DFT results

[HSE06 hybrid DFT] MgSO4 (magnesium sulfate) [Cmcm]: calculated least direct gap = 7.87 eV, calculated band gap with spin-orbit coupling = 7.79 eV
[HSE06 hybrid DFT] BiNpPd [F-43m]: calculated least direct gap = 0.27 eV
[HSE06 hybrid DFT] Ca2O9P2Ti [Cc]: calculated least direct gap = 4.62 eV, calculated band gap with spin-orbit coupling = 4.62 eV
[HSE06 hybrid DFT] RbTlSnBr4 [I4mm]: calculated least direct gap = 1.50 eV, calculated band gap with spin-orbit coupling = 1.30 eV, calculated least direct gap with spin-orbit coupling = 1.30 eV
[HSE06 hybrid DFT] BeCdTe2 [I-42d]: calculated least direct gap = 2.73 eV, calculated band gap with spin-orbit coupling = 2.44 eV, calculated least direct gap with spin-orbit coupling = 2.44 eV
[HSE06 hybrid DFT] O3RhTl3 [P2_1/m]: calculated least direct gap = 0.89 eV, calculated band gap with spin-orbit coupling = 0.45 eV, calculated least direct gap with spin-orbit coupling = 0.85 eV
[HSE06 hybrid DFT] CaFeLaO6Sb [P1]: calculated least direct gap = 2.71 eV, calculated band gap with spin-orbit coupling = 2.71 eV
[HSE06 hybrid DFT] KAgRu2O8 [C2/m]: calculated least direct gap = 0.24 eV
[HSE06 hybrid DFT] Br2ClY [C2/m]: calculated least direct gap = 5.04 eV, calculated band gap with spin-orbit coupling = 4.95 eV
[r2SCAN+rVV10] Cs2K3NpS6 [C2/m]: calculated least direct gap = 0.54 eV, calculated band gap with spin-orbit coupling = 0.37 eV
[HSE06 hybrid DFT] RbCuZrS3 [Cmcm]: calculated least direct gap = 1.50 eV, calculated band gap with spin-orbit coupling = 1.49 eV [observed: band gap 1.44 eV (diffuse reflectance)]
[r2SCAN+rVV10] BrCuS2 [P2_1/c]: calculated least direct gap = 1.10 eV